Compound; Symmetry; System; Method; Result; experimental value
Al2PAs; P-4m2; -; r2SCAN; hole effective mass (harmonic mean over directions) 0.312 m₀; -
rutile IrO2; -; at 3 GPa; PBE; DOS near EF (about ±0.2 eV) 0.507 states/eV per atom; -
ordered Ge0.25Si0.75; P-4m2, no. 115; -; PBEsol; mean atomic volume 20.8 Å3/atom; -
ordered Mg0.75Zn0.25O; P4/mmm, no. 123; -1.6% biaxial strain in the (001) plane; PBEsol; calculated minimum vertical band gap 3.643 eV; -
Mg2Si; Fm-3m, no. 225; -0.75% biaxial strain in the (001) plane; PBEsol+D3(BJ); mean atomic volume 20.5 Å3/atom; unstrained Mg2Si (Fm-3m): volume = 21.34 Å³/atom (diffraction)
rock salt CsH; Fm-3m, no. 225; -; PBE; "stiffness matrix element C44 5.75 GPa; Poisson's ratio νH in the Hill approximation 0.199; polycrystalline longitudinal sound velocity 2.330 km/s; polycrystalline transverse sound velocity 1.429 km/s; Debye temperature from elastic wave velocities 146.1 K"; -
ordered Cd0.5Mg0.5S0.5Se0.5; P3m1, no. 156; -; LDA; heat of formation -0.97 eV atom⁻¹; -
B1 NbC; -; at 1.5 GPa; r2SCAN; mean atomic volume 11.2 Å3/atom; NbC (Fm-3m) at ambient pressure: volume = 11.16 Å³/atom (diffraction)
zinc blende CdS; -; -; LAK; mean atomic volume 26.6 Å3/atom; volume = 24.81 Å³/atom (diffraction)
SrGaSiH; P3m1; +1% biaxial strain in the (0001) plane; PBE; calculated minimum vertical band gap 0.805 eV; -
MgLi; P-6m2, no. 187; -; PET-OMAD-S (machine-learned potential); "GH 12.06 GPa; Hill Young's modulus EH 31.02 GPa; stiffness matrix element C11 43.69 GPa; stiffness matrix element C12 26.23 GPa; stiffness matrix element C13 8.16 GPa; stiffness matrix element C33 46.69 GPa"; -
BAlP2; R3m; -; PBEsol; Debye temperature from elastic wave velocities 689.6 K; -